Computed values

We ran rev-vdW-DF2 on indium(II) sulfide in R3m (-3.6% biaxial strain in the (0001) plane) and found that its atomic volume is 25.4 Å^3/atom. In the lab, unstrained InS (Pnnm) shows a volume of 23.29 Å³/atom (diffraction).
When Rb₂AuAgSe₂ (rubidium gold silver selenide) in C2/m is calculated with WC, the atomic volume is 35.7 Å^3/atom.
We ran DFT (r2SCAN) on the Ca-Rh-Cd compound Ca₂Rh₃Cd in R3̄m and found that its atomic volume is 18.9 Å^3/atom.
When Zn₂SnSiAs₄ in I4̄2m is calculated with PET-OMAD-S (machine-learned potential), the atomic volume is 23.1 Å^3/atom.
We ran PET-OMAD-S (machine-learned potential) on SrRhSb (strontium rhodium antimonide) in P6₃/mmc and found that its atomic volume is 25.9 Å^3/atom.
We ran r2SCAN+rVV10 on zirconium disulphide in R3̄m and found that its atomic volume is 23.4 Å^3/atom.
When the Nb-Rh compound NbRh₂ in Cmcm is calculated with DFT (PBEsol), the atomic volume is 14.7 Å^3/atom.
When LiBeAs (lithium beryllium arsenide) in P4/nmm (-3% biaxial strain in the (100) plane) is calculated with DFT (LDA), the atomic volume is 12.9 Å^3/atom. Measurements on unstrained LiBeAs (P4/nmm) find a volume of 14.57 Å³/atom (diffraction).
We ran DFT (PBEsol) on HfNbZnC (hafnium niobium zinc carbide) in P3̄m1 and found that its atomic volume is 15.1 Å^3/atom.
We ran mBEEF on the Nb-Al-Mo compound Nb₂AlMo in P4/mmm and found that its atomic volume is 16.5 Å^3/atom.
We ran DFT (PBEsol) on B19 MoIr in Pmma (-3% uniaxial strain along [001]) and found that its atomic volume is 14.3 Å^3/atom. Measurements on unstrained MoIr (Pmma) find a volume of 14.64 Å³/atom (diffraction).
We ran r2SCAN+D3(BJ) on Be₄TeSe₃ in Amm2 and found that its atomic volume is 19.0 Å^3/atom.
When CsNaS in P4/nmm is calculated with DFT (r2SCAN), the atomic volume is 30.2 Å^3/atom. In experiments on CsNaS (P4/nmm), the volume is 30.43 Å³/atom (diffraction).
We ran hybrid DFT (HSE06) on CdZnSeTe in I2₁2₁2₁ (at 8 GPa) and found that its atomic volume is 25.5 Å^3/atom.
When the In-Mg-Bi compound InMgBi in F4̄3m (at 3 GPa) is calculated with hybrid DFT (HSE06), the atomic volume is 28.9 Å^3/atom.
We ran OFR2 on the Mg-Au-In compound MgAu₆In in P6̄m2 and found that its atomic volume is 17.5 Å^3/atom.
When K₂MoOF₅ in I4mm is calculated with hybrid DFT (HSE06) (remark: doubtful: two programs disagree under PBEsol), the atomic volume is 17.7 Å^3/atom.
We ran r2SCAN+SOC on Nb₂Ta₂CN₂ in Imm2 and found that its atomic volume is 12.1 Å^3/atom.
When AlIn₂GaTe₂SeS in Cm is calculated with HSE06+D3(BJ), the atomic volume is 28.7 Å^3/atom.
We ran DFT (r2SCAN) on VPdGe (vanadium palladium germanide) in P6̄2m (remark: not the ground state) and found that its atomic volume is 15.2 Å^3/atom.
We ran hybrid DFT (HSE06) on the Ca-Cu-Ga-Al compound CaCuGaAl₂ in I4mm and found that its atomic volume is 18.8 Å^3/atom.
When tantalum monophosphide in I4₁md is calculated with HISS, the atomic volume is 15.5 Å^3/atom.
When TaZrCGe in P6̄m2 is calculated with TM, the atomic volume is 15.0 Å^3/atom.
When the W-Ta-Nb-Mo compound WTaNbMo₃ in Cmm2 is calculated with DFT (r2SCAN), the atomic volume is 16.4 Å^3/atom.
When HfIr₂Si₂ (hafnium iridium silicide) in I4/mmm is calculated with TM, the atomic volume is 15.1 Å^3/atom.
When BiFeB₂O₆ in R3̄ is calculated with hybrid DFT (HSE06) (remark: not the ground state), the atomic volume is 10.8 Å^3/atom.
When Na₂LiRhH₆ (sodium lithium rhodium hydride) in P3̄m1 is calculated with OFR2, the atomic volume is 11.3 Å^3/atom.
When the Ta-Al compound TaAl in I4₁/amd is calculated with optB86b-vdW, the atomic volume is 16.7 Å^3/atom.
When the Nb-Cr compound Nb₇Cr in Cmmm is calculated with hybrid DFT (HSE06), the atomic volume is 17.0 Å^3/atom.
We ran DFT (PBEsol) on Sc₃InN₄ (scandium indium nitride) in Pmmm (+2.4% biaxial strain in the (010) plane) and found that its atomic volume is 11.9 Å^3/atom.
When Mg₂BeHgZn₂Te₄S₂ in P1 is calculated with DFT (PBEsol), the atomic volume is 26.0 Å^3/atom.
We ran TM on Y3AlN in Pm-3m and found that its atomic volume is 21.4 Å^3/atom.